First-principles data

| crystal | symmetry | system | theory | mean atomic volume [A^3/atom] | lab value |
|---|---|---|---|---|---|
| rutile-type SiO₂ | - | - | DFT (LDA) | 8 | volume 7.77 Å³/atom (diffraction) |
| In | I4/mmm | -1.5% biaxial strain parallel to (001) | DFT-PBE | 28 | unstrained In (I4/mmm): volume 26.14 Å³/atom (diffraction) |
| HP3-SiS₂ | - | - | SevenNet-l3i5 (machine-learned potential) | 23 | volume 21.34 Å³/atom (diffraction) |
| ordered Sn₀.₁₂₅Si₀.₈₇₅ | P4̄3m | - | PET-OMAD-S (machine-learned potential) | 22 | - |
| ordered Mg₀.₂Zn₀.₈O | P3m1 | ordering with P3m1 symmetry, 20% of pairs unlike | DFT-PBEsol | 12 | - |
| half-Heusler YPdBi | - | - | revPBE | 26 | - |
| Zn₂SnSiO₆ | R3 | - | rigid-ion Morse (force field) | 10 | - |
| GeAsO₃ | Fm3̄m | - | SevenNet-l3i5 (machine-learned potential) | 12 | - |